First-principles data

Task: estimate the RPA@r2SCAN result for CaOCl in #12.
Answer: formation energy from the elements -2.44 eV per atom

Experimentally, unstrained Cs2NaFeCl6 (Fm-3m) has an ordered moment of 3.4 μB (for Fe, 1.5 K, neutron powder diffraction).
Task: estimate the HSE result for Cs2NaFeCl6 double perovskite (+2.25% shear strain between [001] and [110]).
Answer: largest atomic spin magnetic moment 4.197 Bohr magnetons, strain-induced change in total energy 0.532 meV atom⁻¹ and shearing stress 0.266 GPa

Q: What does N12 give for NH4At in #44 (+2% biaxial strain in the (001) plane)?
A: The strain-induced change in total energy is 0.455 meV atom⁻¹ and the average of the two in-plane principal stresses (tension taken as positive) is 0.334 GPa.

Task: estimate the HSE result for Ba2SnI6 in #12.
Answer: computed E_gap 2.85 eV

Measurements on SnSe (Fm-3m) find a = 6.02 Å (halite, 298 K). Measurements on SnSe (orthorhombic, Pnma) find a density of 6.179 g/cm³ (300 K).
Q: What does GGA-PBEsol give for NaCl-type SnSe?
A: The cell length a is 5.940 Å, the mass density is 6.264 g/cm3, the average nearest-neighbour interatomic distance is 2.970 Å, the minimum distance from Se to its nearest neighbors is 2.970 Å and the longest center-to-vertex distance in the Se coordination polyhedron is 2.970 Å.

Experiment gives AgAlSe2 (chalcopyrite, I-42d) a density of 5.07 g/cm³ (X-ray).
Task: estimate the HSE result for AgAlSe2 in #166.
Answer: mass density 5.227 g/cm3, average nearest-neighbour interatomic distance 2.496 Å, cell length a 3.745 Å, c lattice constant 22.98 Å and mean Se-site bond distance (CN = 4) 2.532 Å

Task: estimate the r²SCAN result for Cs2HfCl4Br2 in #12 (+1% biaxial strain in the (100) plane).
Answer: lowest optical phonon frequency at Γ (imaginary shown as negative) 33.04 1/cm, orientationally averaged electronic relative permittivity εr,∞ 2.922 and polarization-averaged long-wavelength refractive index 1.710

Q: What does GGA-PBEsol give for AlB3P2As2 in #156 (+1% biaxial strain in the (0001) plane)?
A: The lowest optical phonon frequency at Γ (imaginary shown as negative) is 66.04 1/cm.